DFT results

LaNiPt4 intermetallic (Cmmm)
functional: PBEsol
atomic volume: 17 Å³ per atom

cubic tin telluride
functional: PBEsol
atomic volume: 31 Å³ per atom
experiment: volume 31.45 Å³/atom (diffraction)

Mg2ZnSi3N6 (Cm)
functional: PBE+D3(BJ)
atomic volume: 11 Å³ per atom

ordered Hf0.5Ti0.5S2 (P-3m1)
functional: PBE+D3(BJ)
atomic volume: 20 Å³ per atom

lithium copper aluminum arsenide Li2CuAlAs2 (R3m)
functional: PET-MAD-S 1.6 (machine-learned potential)
atomic volume: 18 Å³ per atom

VF2 (vanadium(II) fluoride) (P42/mnm)
functional: CHGNet 0.3.0 (machine-learned potential)
atomic volume: 13 Å³ per atom
experiment: volume 12.44 Å³/atom (diffraction)

W3Re intermetallic (Pm-3n)
functional: RPBE
atomic volume: 16 Å³ per atom

RuNi2Cu2 intermetallic (C2/m)
functional: SevenNet-l3i5 (machine-learned potential)
atomic volume: 12 Å³ per atom